DFT results

Within PET-OMat-S (machine-learned potential), Ag3SbO4 (P-43n) is found to have a volume of 16.0 A^3/atom.
Within PBEsol, Al2RuCu (Fm-3m) (remark: without LO-TO splitting) is found to have an ω_max(Γ) of 326 cm^-1.
In experiments on ZnS (F-43m), the volume is 19.09 Å³/atom (diffraction). sphalerite (ZnS) was studied in PET-MAD-S 1.6 (machine-learned potential), where its volume equals 19.6 A^3/atom.
ordered Hf0.5Ti0.5Ir (Imma) was studied in PET-OMat-S (machine-learned potential), where its Voigt–Reuss–Hill shear modulus equals 53.16 GPa, its E_Hill equals 146.2 GPa, its highest Γ-point phonon frequency of the simulation cell equals 243.1 cm^-1, its mixing energy relative to TiIr and HfIr in the Cmmm structure equals 18.38 meV/atom, its Poisson's ratio (Hill) equals 0.375 and its vL (polycrystal) equals 4.142 km/s.
CsScSe2 (C2/c) was studied in PBEsol, where its volume equals 37.4 A^3/atom.
SrAuSi (P-6m2) was studied in PBEsol, where its Debye temperature from elastic constants equals 238.9 K.
Within LDA, PdSnBi2 (Cmmm) is found to have a lowest zone-centre optic mode frequency (negative when imaginary) of 40.33 cm^-1.
PbCl4 (C2/c) (at 4.5 GPa) was studied in DD-r2SCANH, where its calculated Eg equals 3.20 eV.
Within PBEsol, HfTaB4 (Pmmm) is found to have a lowest zone-centre optic mode frequency (negative when imaginary) of 154.2 cm^-1, a λep of 0.417 and an electronic mean free path ℓ at 300 K of 13.15 nm.
Rb2LiYI6 (Fm-3m) was studied in HSE06, where its ΔHf equals -1.64 eV/atom.
Zr2SSe2Te (P3m1) was studied in r2SCAN (remark: doubtful: it includes the strain energy of another functional's geometry), where its ΔHf equals -1.50 eV/atom.
Experiment gives ZrGeO4 (I41/a) a volume of 10.41 Å³/atom (diffraction). scheelite-type ZrGeO4 was studied in rigid-ion Morse (force field), where its volume equals 10.5 A^3/atom.
Pt2AgAu5 (I4/mmm) (-3% [110] uniaxial strain) was studied in EAM (force field), where its lowest zone-centre optic mode frequency (negative when imaginary) equals 43.44 cm^-1.
W2MoC2Si (Cm) was studied in HSE06, where its DOS within ~0.2 eV of EF equals 0.175 states/eV per atom.
La2PdPt (Amm2) was studied in rev-vdW-DF2, where its DOS within ~0.2 eV of EF equals 0.738 states/eV per atom and its Fermi-surface average of vF equals 5.073 10⁵ m/s.
When Mg0.5Zn0.5O (alloy, P63mc) is measured, the band gap is 4.5 eV (film). ordered Mg0.5Zn0.5O (Pmmn) (-0.75% (100) biaxial strain) was studied in HSE06, where its calculated Eg equals 4.25 eV.
Within PBEsol, TaWTi2Si4 (Pmm2) is found to have a ΔHf of -0.40 eV/atom.
Within r2SCAN, ordered Cs0.75Rb1.25S (Pm) (remark: without LO-TO splitting) is found to have an ω_max(Γ) of 187 cm^-1.
Within HSE06, GaAsSSe3 (P1) is found to have a calculated Eg of 2.13 eV.
Ni3Ag2Bi (P-6m2) (on the lattice of Ni3In2Bi) was studied in HISS, where its DOS within ~0.2 eV of EF equals 0.432 states/eV per atom.
HfAlSe (P4/nmm) was studied in r2SCAN, where its out-of-plane (c-axis) ρλ product equals 69.17 10⁻¹⁶ Ω m².
MoRu3Si4 (R3) was studied in PBEsol, where its volume equals 13.2 A^3/atom.
Pt2Br5ClI2 (Cm) was studied in r2SCAN+D3(BJ) (remark: doubtful), where its total (electronic + ionic) dielectric constant equals 13.1.
Within LDA, Zr2CSn (R-3m) is found to have a DOS within ~0.2 eV of EF of 0.521 states/eV per atom and a Fermi-surface average of vF of 4.841 10⁵ m/s.